compound  space group  case  functional  result  expt.
In2NP  P3m1  As substituting for N (site 1 of 3), 1 in 9  r²SCAN  substitutional energy -1.05 eV  -
trigonal barium hafnium titanium oxide (Ba3HfTi2O9)  P-3m1  neutral Ti vacancy defect, 30-atom simulation cell  HSE  calculated max. energy gap near EF 2.466 eV; calculated ε(lowest unoccupied) − ε(highest occupied) 0.463 eV; total spin moment ms of the cell 4 Bohr magnetons; largest single-site spin moment (m_max) 0.568 Bohr magnetons  -
HfGeO4  I41/a  -  MACE-MPA-0 (machine-learned potential)  formation energy per atom -2.78 eV/atom  -
tetragonal Ti-Nb-Mo compound TiNb2Mo3  P4/mmm  Cr substitutional on Nb, site fraction 1/8  BEEF-vdW  substitutional energy 0.57 eV  -
tetragonal Rh-Ni-In compound Rh4NiIn5 (110) surface  P4/mmm  8.8 Å slab  MACE-MPA-0 (machine-learned potential)  E_surf 1.01 J m⁻²  -
ordered In0.25Ga0.75  -  slab model of the (100) surface, thickness ≈ 8 Å, indexed as {110} in the underlying tetragonal cell, Pd substituted for the outermost Ga  AM05  DOS within ~0.2 eV of EF 0.407 states/eV per atom  -
orthorhombic ordered InP0.4As0.6  F222  Se substitutional on As (site 2 of 2), site fraction 1/9  r2SCAN+D3(BJ)  calculated max. energy gap near EF 0.366 eV; calculated ε(lowest unoccupied) − ε(highest occupied) 0.000 eV  InP0.4As0.6 (alloy, F-43m): band gap 0.79 eV (film, 77 K, photoluminescence)
trigonal rubidium lithium iridium hydride (Rb2LiIrH6)  P-3m1  (11-20) surface plane, 8.9 Å slab  HSEsol+SOC  calculated bandgap energy 2.89 eV  -